Simulation summary

PBE gives NbMo (Pm-3m, No. 221) a cell volume per atom of 16.8 A^3/atom.
MACE-MPA-0 (machine-learned potential) predicts that In4PAsSb2 (Cm, No. 8) has a ΔE_f of -0.14 eV/atom.
GW (G0W0 from PBE) predicts that K2ClBr (P4/mmm) has a calculated direct band gap of 7.260 eV.
MACE-MPA-0 (machine-learned potential) gives In2PAs (P-4m2, No. 115) (+1% uniaxial strain along [100]) a strain energy E_s of 0.600 meV/atom and a uniaxial stress (+ tensile, − compressive) of 0.676 GPa.
WC gives NaLi2H3 (P-3m1, No. 164) a calculated direct band gap of 3.697 eV.
LDA gives Al2GeSiO7 (Cm, No. 8) (+1% biaxial strain in the (001) plane) a calculated direct band gap of 3.374 eV.
PBEsol gives CuO (P42/mmc, No. 131) an electronic DOS in a window of about ±0.2 eV centered on the Fermi energy of 0.548 states/eV per atom and a Fermi-surface average of v_F of 3.061 10⁵ m/s.
PBE gives HfZr3O8 (Immm, No. 71) a ρ of 6.169 g/cm³, an average nearest-neighbor distance ⟨d_NN⟩ of 2.109 Å, a cell parameter a of 6.515 Å, a b-axis lattice constant of 6.920 Å, a c of 6.928 Å and an average Zr-site bond length (6 nearest neighbors) of 2.116 Å.
SevenNet-0 (machine-learned potential) predicts that MgSiN2 (R3m, No. 160) (+3% biaxial strain in the (0001) plane, other dimensions held) (remark: without LO-TO splitting) has a maximum zone-center phonon frequency (no LO-TO splitting) of 1024 cm⁻¹. In the lab, unstrained MgSiN2 (wurtzite-derived orthorhombic, Pna21) shows a highest zone-centre phonon of 1026 cm⁻¹ (powder, Raman).
PET-OMAD-S (machine-learned potential) predicts that HfTi2TaSi4 (Pmmm, No. 47) (remark: without LO-TO splitting) has a maximum zone-center phonon frequency (no LO-TO splitting) of 377 cm⁻¹.
PBE gives face-centered cubic Ta an electronic DOS in a window of about ±0.2 eV centered on the Fermi energy of 1.194 states/eV per atom and a Fermi-surface average of v_F of 5.661 10⁵ m/s.
r2SCAN gives WMo (Cmmm, No. 65) (-2% biaxial strain in the (010) plane) an electronic DOS in a window of about ±0.2 eV centered on the Fermi energy of 0.471 states/eV per atom, a Fermi-surface average of v_F of 8.089 10⁵ m/s, a strain energy E_s of 21.24 meV/atom and a ⟨σ_∥⟩ (tension positive) of -11.34 GPa.
LDA gives Pb2NCl (P-4m2) a cell volume per atom of 24.8 A^3/atom.
PBEsol predicts that GaAl7 (Cmmm) (-1% uniaxial strain along [010]) (remark: doubtful: the k-mesh, or the interpolation on it, may be too coarse) has a strain energy E_s of 0.312 meV/atom and a uniaxial stress (+ tensile, − compressive) of -0.864 GPa.
PBE predicts that AlTaO4 (Cmmm, No. 65) (+3.6% shear strain between [100] and [001]) has a strain energy E_s of 4.494 meV/atom and a τ of 3.764 GPa.
PBE gives cubic SrTiO3 a calculated direct band gap of 2.248 eV. Experimentally, SrTiO3 (Pm-3m) has a smallest direct gap of 3.75 eV (cubic perovskite).